r²SCAN+rVV10 gives a 2D form of InSe (space group R3m, #160) (1 ML) (remark: doubtful: it includes the strain energy of another functional's geometry) an E_f of -0.60 eV/atom.

r²SCAN+rVV10 gives YScTaNbO8 (space group P2, #3) (remark: doubtful: it includes the strain energy of another functional's geometry) an E_f of -3.48 eV/atom.

SevenNet-l3i5+D3(BJ) (machine-learned potential) gives GaAlO3 (space group R32, #155) an E_f of -2.50 eV/atom.

MACE-MPA-0 (machine-learned potential) gives Zr3ScInGa (space group P3m1, #156) an E_f of -0.33 eV/atom.

PBE predicts that ordered Ta0.75Nb0.25As0.75P0.25 (space group C2, #5) has an E_f of -0.66 eV/atom.

r2SCAN gives PtPdSi (space group I-4m2) (remark: doubtful: it includes the strain energy of another functional's geometry) an E_f of -0.72 eV/atom.

PET-MAD-S 1.6 (machine-learned potential) gives Si3Ge2Sn (space group Imm2) an E_f of 0.08 eV/atom.

WC predicts that NiCuAl2 (space group P4/mmm, #123) (remark: doubtful: it includes the strain energy of another functional's geometry) has an E_f of -0.46 eV/atom.

PET-OMat-S (machine-learned potential) predicts that orthorhombic RuTe2 has an E_f of -0.32 eV/atom. In the lab, RuTe2 (Pa-3) shows a formation enthalpy of -121.1 kJ/mol, or -0.4184 eV/atom (powder, 298.15 K, Knudsen effusion mass spectrometry at 860-1030 K).

PBEsol gives a 2D form of ordered Sn0.5Ge0.5Sb2Se4 an E_f of -0.25 eV/atom.

LDA gives TiAl (space group P-6m2, #187) (remark: doubtful: it includes the strain energy of another functional's geometry) an E_f of -0.24 eV/atom. In the lab, TiAl (P4/mmm) shows a formation enthalpy of -72.4 kJ/mol, or -0.37519 eV/atom (from fcc Al and alpha-Ti).

PBEsol predicts that Zr3MoC4 (space group C2/m) has an E_f of -0.70 eV/atom.

PBE predicts that PtNiGe2 (space group Pmn21) has an E_f of -0.38 eV/atom.

PET-MAD-S 1.6+D3(BJ) (machine-learned potential) predicts that ordered Hf0.25Zr0.75SnS4 (space group P2/m, #10) has an E_f of -1.21 eV/atom.

PBE predicts that VWTa2Ge2Si6 (space group I4mm, #107) (remark: doubtful: it includes the strain energy of another functional's geometry) has an E_f of -0.30 eV/atom.

PET-OMat-S (machine-learned potential) gives PtCoCuNi5 (space group I212121, #24) an E_f of -0.01 eV/atom.

revPBE predicts that Ga6N5As (space group P3m1) (remark: doubtful: it includes the strain energy of another functional's geometry) has an E_f of -0.14 eV/atom.

PET-OMat-S (machine-learned potential) predicts that CrPtTe4 (space group P-3m1, #164) has an E_f of -0.32 eV/atom.

r2SCAN gives MgZn2O3 (space group Cm, #8) (remark: doubtful: it includes the strain energy of another functional's geometry) an E_f of -2.07 eV/atom.

r²SCAN+rVV10 predicts that a sheet of WSTe (space group R3m) (1 layer) (remark: doubtful: it includes the strain energy of another functional's geometry) has an E_f of -0.37 eV/atom.

PBEsol predicts that CsCrCl3 (space group C2/m) (remark: not the ground state) has an E_f of -1.44 eV/atom.

SevenNet-l3i5 (machine-learned potential) predicts that Mg5ZnO6 (space group C2/m, #12) has an E_f of -2.47 eV/atom.

RPBE gives a 2D form of ordered ZrTe1.5Se0.5 (remark: doubtful: it includes the strain energy of another functional's geometry) an E_f of -0.99 eV/atom.

PET-OMAD-S+D3(BJ) (machine-learned potential) gives a 2D form of ZrAsBr (space group P3m1, #156) (1 ML) an E_f of -0.88 eV/atom.